DFT results

Task: estimate the DFT-PBEsol result for the orthorhombic TaBe (0 2 1) surface (Cmcm).
Answer: specific surface energy 3.14 J/m²

Q: What does DFT-r2SCAN give for tetragonal Pt5HgP (P4/mmm)?
A: The modulus of rigidity (G) is 57 GPa and the modulus of elasticity in tension is 157 GPa.

Task: estimate the DFT-r2SCAN result for monoclinic Cd3Se2S (Cc).
Answer: heat of formation -0.78 eV per atom

Q: What does DFT-PBEsol give for tetragonal TaRh (P4/mmm)?
A: The magnetic moment is 0.00 μB per atom.

Q: What does r²SCAN+rVV10 give for tetragonal ordered InAs0.5P0.5 (P-4m2)?
A: The ρ_calc is 5.20 g/cm3, the energy above the convex hull of competing phases is 5 meV per atom and the cohesive energy is 3.33 eV per atom.

Task: estimate the DFT-HSE06 result for monoclinic Zn2MnTa2O8 (C2/c).
Answer: average volume per atom 11.6 A^3/atom
Experimentally, Zn2MnTa2O8 (C2/c) has a volume of 11.48 Å³/atom (diffraction).

Task: estimate the DFT-r2SCAN result for monoclinic K3BiCd2O6 (C2/m).
Answer: average volume per atom 15.2 A^3/atom

Q: What does DFT-r2SCAN give for a neutral Zn vacancy in AgZn2Al2 (R-3m) (Zn-rich)?
A: The formation energy E_f is 0.48 eV.

Task: estimate the G0W0 with spin-orbit coupling result for tetragonal AgZn6InTe8 (P-42m).
Answer: computed VBM–CBM gap 1.61 eV

Q: What does RPBE give for hexagonal Zr2ZnN (P63/mmc) (slab: large) (remark: +0.98 eV on another face)?
A: The ΔE_H* − ΔE_OH* from RPBE is 1.27 eV.

Q: What does DFT-r2SCAN give for CsCl-type HfCo (no spin)?
A: The ρ_calc is 12.86 g/cm3, the cohesive energy is 5.77 eV per atom and the Fermi-level density of states is 1.11 per eV per atom.

Task: estimate the DFT-r2SCAN result for tetragonal EuNiSi3 (I4mm).
Answer: elongation of the equilibrium crystal habit 1.17, flatness of the minimum-surface-energy crystal shape 1, area fraction of the dominant facet family in the Wulff shape 40 %, mean surface energy of the equilibrium morphology 1.188 J/m², formation energy at a particle size of 5 nm -0.424 eV per atom and particle sphericity from the Wulff construction 0.95